First-principles data

1. Ca1 Cl6 Li2 Mg1 [R3]: M08-SO theoretical largest gap near EF 9.071 eV, theoretical energy gap between occupied and unoccupied states 9.071 eV
2. S2 Se1 Y3 [P-3m1], La replacing Y (LaY) (next to 6 S), site fraction 1/12: GGA-PBEsol substitutional energy -0.16 eV
3. As2 Se3 [C2/m], Co replacing As (CoAs) (3-fold site), site fraction 1/12: GW (G0W0@r2SCAN) theoretical largest gap near EF 0.953 eV, theoretical energy gap between occupied and unoccupied states 0.953 eV; vs lab value: undoped As2 Se3 (amorphous): optical gap 1.75 eV (approximate)
4. In1 Rh1 Ru1 Ti1 [F-43m], (110)-oriented surface, 4.4-Å-thick slab: r²SCAN average DOS within approximately ±0.2 eV of the Fermi level 0.668 states/eV per atom
5. Ag1 Li1 Mo1 O4 [I-4]: TM (remark: doubtful: it includes the strain energy of another functional's geometry) E_form -1.59 eV per atom
6. Cu8Sn [I4/mmm], (001) surface, 5.6 Å film: GGA-PBEsol surface energy γ 1.53 J m⁻²
7. B1 C1 Ca2 Ru2 [P4mm]: HISS theoretical band gap 0.00 eV
8. Ag3 Al4 Mg1 Sr2 [P-4m2], neutral Al vacancy (VAl) (site 3 of 3), vs. pure elements, 30 atoms/cell: r²SCAN (remark: doubtful: it includes the strain energy of another functional's geometry) formation energy 0.24 eV
9. Bi1 Ca2 Na3 O6 [Fddd]: vdW-DF3-opt1 theoretical largest gap near EF 3.304 eV, theoretical energy gap between occupied and unoccupied states 1.683 eV
10. La1 O3 Sc1 [R3c]: AM05 average volume per atom 13.1 Å^3/atom; vs lab value: La1 O3 Sc1 (Pnma): volume 13.31 Å³/atom (diffraction)
11. Ca4 Mg1 S5 [Immm], neutral Ca self-interstitial (Ca_i), vs. pure elements, 30 atoms/cell: GGA-PBEsol formation energy 1.93 eV
12. stannite-type Cu2CdSnSe4, Bi replacing Sn (BiSn), site fraction 1/4: DFT-LDA (remark: doubtful: it includes the strain energy of another functional's geometry) substitutional energy 1.04 eV
13. Cu1 F3 Na1 [Pnma], (001)-oriented surface, 10.7-Å-thick slab: r2SCAN+D4 net magnetic moment μ 0.20 μ_B/atom
14. Bi2 Ca1 Mg2 [Fmmm]: PET-OMAD-S (machine-learned potential) average volume per atom 28.9 Å^3/atom; vs lab value: Bi2 Ca1 Mg2 (P-3m1): volume 29.76 Å³/atom (diffraction)
15. RhSnTe [P21/c], (001) surface, 12.0 Å film: HISS+SOC (remark: doubtful: it includes the strain energy of another functional's geometry) surface energy γ 0.89 J m⁻²
16. Ni7GaP2 [I4/mmm]: HSE theoretical band gap 0.00 eV
17. ordered Ti2GaSn1.5Ge1.5 [Cm]: r²SCAN theoretical band gap 0.00 eV
18. Be1 Hg1 Te3 Zn1 [Imm2], (010)-oriented surface, 8.5-Å-thick slab: sX-LDA theoretical band gap 1.76 eV
19. In2 N1 Ni6 [P4/mmm]: MS-B86bl average DOS within approximately ±0.4 eV of the Fermi level 0.737 states/eV per atom
20. Ag2 Co1 Cu1 [P3m1]: WC (remark: doubtful: it includes the strain energy of another functional's geometry) E_form 0.23 eV per atom
21. Ga3 Ti12 Zn1 [P4/mmm], neutral Ti vacancy (VTi) (site 2 of 5), vs. pure elements, 32 atoms/cell: GGA-PBEsol formation energy 1.84 eV
22. Fe3 Ni1 [R-3m], (0001)-oriented surface, 6.5-Å-thick slab: PET-OMat-S (machine-learned potential) surface energy γ 2.56 J m⁻²
23. Al4 Co3 Ni2 Ru3 [P2/m], (100)-oriented surface, 6.1-Å-thick slab: HSE (remark: doubtful: it includes the strain energy of another functional's geometry) surface energy γ 1.96 J m⁻²
24. 1T-NbS2, Si replacing S (SiS), 2.78% Si doping: MS1 (remark: doubtful: the cells may differ in a second way, such as a distortion that only some of them made, so their differences needn't come from the stated change) average DOS within approximately ±0.4 eV of the Fermi level 0.438 states/eV per atom